vanadium oxide (VO2) in I4/mmm, +1% (100) biaxial strain, out-of-plane dimension fixed by r²SCAN → net magnetic moment μ 0.33 μB/atom
cobalt selenide (CoSe) in P6_3/mmc, uniaxially strained by -3.6% along [0001] by DFT-LDA → V/N 13.5 A^3/atom [expt.: unstrained CoSe (P63/mmc): volume 15.12 Å³/atom (diffraction)]
cobalt nickel boride (CoNi3B2) in Fmm2, uniaxially strained by +1.5% along [001] by PET-OMat-S (machine-learned potential) → V/N 8.7 A^3/atom
LiAg2 in P-62m, -3.6% uniaxial strain along [1-100] by GGA-PBE → V/N 16.5 A^3/atom
Ruddlesden–Popper La2Ag2Ti3O10, under 10 GPa pressure by DFT-LDA → volume change -5.449 %
cobalt cadmium boride (Co21Cd2B6) in Fm-3m by GGA-PBE → a-axis length 10.59 Å
palladium chromium oxide (PdCrO2) in C2/m by GGA-PBE → average DOS within approximately ±0.4 eV of the Fermi level 0.324 states/eV per atom, largest on-site spin moment 2.631 Bohr magnetons [expt.: PdCrO2 (R-3m): ordered moment 2.2 μB (for Cr, at 2 K, by neutron diffraction, on a single crystal)]
face-centered cubic Re by rev-vdW-DF2 → V/N 14.9 A^3/atom [expt.: Re (P63/mmc): volume 14.71 Å³/atom (diffraction)]
SrPbTi2O6 in P4/mmm, +1% biaxial strain in the (001) plane by MACE-MPA-0+D3(BJ) (machine-learned potential) → V/N 12.3 A^3/atom
Ge2ZrSiO6 in Pmm2, in the unit cell of Ge2ZrTiO6 by GGA-PBEsol → hole conductivity effective mass (directional harmonic mean) 0.690 m_0
Mn3Co6Ga2Si in P-3m1 by GGA-PBEsol → V/N 11.0 A^3/atom
ordered NiSi0.75Ge0.25 in Pm, under biaxial strain of -3.6% in the (010) plane by GGA-PBEsol → longest Ge bond length in the first coordination shell 2.740 Å, strain along the (010) plane normal 4.760 %
CdMnO2 in R-3m by revPBE (remark: not the ground state) → net magnetic moment μ 1.24 μB/atom
barium hafnium zirconium oxide (Ba2HfZrO6) in P4/mmm, under 1.5 GPa pressure by GLLB-SC (remark: doubtful: the result may have an error that comes from the set-up or the analysis) → CBM effective mass 0.58 m_0
strontium zirconium titanium oxide (Sr3ZrTi2O9) in P4/mmm by PET-OMAD-S (machine-learned potential) → V/N 12.6 A^3/atom
ordered Ge0.5Si0.5O2 in F-43m, in the unit cell of ZrSiO4 by GGA-PBEsol → static dielectric constant 5.9